Crystal  Symmetry  Case  Functional  Remark  Result  expt.
antiperovskite Mg₃NSb  -  (001) in-plane biaxial strain of +0.8%  DFT-r2SCAN  -  calculated band gap 1.1 eV  Mg3NSb (Pm-3m): smallest direct gap = 1.3 eV (film, 295 K, optical absorption onset)
Ga2GeS  I-42d  -  HISS  -  calculated smallest direct gap 2.018 eV; hole mass (harmonic mean over directions) 0.392 m_e  -
orthorhombic Zr₂V₂CN₃  Cmmm  -  DFT-PBEsol  -  elastic Debye temperature 752.3 K  -
NaLi2VS2Se2  Cmm2  -  DFT-r2SCAN  -  highest zone-centre vibration of the computed cell 512.9 cm⁻¹; energy of mixing from Li3VS2Se2 and Na3VS2Se2 in the Cmm2 structure -3.467 meV/atom  -
cubic ZnNiP  F-43m  -  LAK  -  calculated band gap 0.0 eV  -
orthorhombic CsRbLi₂Br₂Cl₂  Amm2  -  DFT-r2SCAN  -  volume 31 Å³ per atom  -
orthorhombic TaHf₂MoCo₂  Fmm2  -  DFT-PBEsol  -  longitudinal speed of sound in a polycrystal 4.549 km/s; transverse speed of sound in a polycrystal 2.077 km/s; elastic Debye temperature 279.5 K  -
HfZrRe4  F-43m  -  PET-OMat-S (machine-learned potential)  without LO-TO splitting  highest zone-center phonon 251 cm⁻¹  -